Calculated properties

Q: What does GW (G₀W₀@PBEsol) give for GaIn₃P₂As₂ (space group Amm2) (at 2 GPa)?
A: The calculated E_g^dir is 0.788 eV.

Q: What does GW (G₀W₀@PBE) give for GaN (gallium(III) nitride) (+1.5% biaxial strain in the (0001) plane, other dimensions held)?
A: The calculated E_g^dir is 2.539 eV.
Experimentally, unstrained GaN (2H, P63mc) has a band gap of 3.39 eV (300 K).

Q: What does SCAN give for Sn4S5TeSe2 (space group Cm)?
A: The calculated E_g^dir is 0.320 eV.

Task: estimate the PBE0@PBE result for AgLi₅O₂S (space group P4/mmm) (-1.5% uniaxial strain along [100]).
Answer: calculated E_g^dir 4.256 eV

Task: estimate the DFT (PBE) result for ZnCdMg₆O₈ (space group P4/mmm) (+1.5% biaxial strain in the (001) plane, other dimensions held).
Answer: calculated E_g^dir 2.658 eV

Q: What does PBE0 give for GaB₅N₆ (space group P6̄2m)?
A: The calculated E_g^dir is 5.915 eV.

Q: What does hybrid DFT (HSE06) give for Ge₃Si (space group R3m) (-3% biaxial strain in the (10-10) plane, other dimensions held)?
A: The calculated E_g^dir is 0.912 eV.

Task: estimate the DFT (r2SCAN) result for 8H-zinc(II) sulfide (space group P6₃mc).
Answer: calculated E_g^dir 2.721 eV
As measured, ZnS (P63mc) has a band gap of 3.83 eV (8H).

Q: What does PBE0@PBE give for Al₂GaInP₄ (space group P4̄m2)?
A: The calculated E_g^dir is 3.070 eV.

Q: What does DFT (PBEsol) give for Ge3ZrO8 (space group I-42m)?
A: The calculated E_g^dir is 1.874 eV.

Q: What does HSE06@PBE give for AlB₅N₃Sb₃ (space group C2)?
A: The calculated E_g^dir is 1.463 eV.

Task: estimate the HSE06@PBE result for rutile stannic oxide (space group P4₂/mnm) (at 4 GPa).
Answer: calculated E_g^dir 2.978 eV
As measured, SnO2 (P42/mnm) has a band gap of 3.5 eV (n-type electrode).

Task: estimate the HSE06@PBE result for Al₃Ga₂In₃N₈ (space group P3m1).
Answer: calculated E_g^dir 1.531 eV

Task: estimate the DFT (r2SCAN) result for Ga₃AlSb₄ (space group P4̄3m) (+2.4% uniaxial strain along [111]).
Answer: calculated E_g^dir 0.256 eV

Q: What does DFT-LDA give for Mg4GeBr4 (space group P-43m)?
A: The calculated E_g^dir is 0.607 eV.

Q: What does GW (G₀W₀@PBE) give for Bi₂Mg₂Ca (space group P3̄m1) (+3% uniaxial strain along [0001])?
A: The calculated E_g^dir is 1.040 eV.

Q: What does LDA (VWN) give for WSSe (space group R3m)?
A: The calculated E_g^dir is 1.797 eV.
As measured, WSSe (alloy, P63/mmc) has an optical gap of 1.77 eV (1 layer, micro-photoluminescence peak).

Task: estimate the LDA+SOC result for rhombohedral barium titanium oxide (+1% biaxial strain in the (0001) plane).
Answer: calculated E_g^dir 3.022 eV
Measurements on unstrained BaTiO3 (P4mm) find a smallest direct gap of 3.05 eV (298 K, optical absorption).

Task: estimate the PBE0@PBE result for Al₄GaP₅ (space group Imm2).
Answer: calculated E_g^dir 2.934 eV

Q: What does PBEsol+D3(BJ) give for Ga₅AlP₆ (space group Cm) (-1% biaxial strain in the (100) plane)?
A: The calculated E_g^dir is 1.599 eV.

Task: estimate the hybrid DFT (HSE06) result for AlSb (aluminium antimonide).
Answer: calculated E_g^dir 2.285 eV
In experiments on AlSb (F-43m), the smallest direct gap is 2.22 eV (zincblende).

Q: What does HSE06@PBE give for MgTaNbO6 (space group P-421m)?
A: The calculated E_g^dir is 4.362 eV.

Q: What does PBE+D3(BJ) give for Si₂GeO₆ (space group C222)?
A: The calculated E_g^dir is 4.738 eV.

Q: What does PBEsol0 give for Al₂InAs₃ (space group P3m1) (-2% biaxial strain in the (0001) plane)?
A: The calculated E_g^dir is 2.198 eV.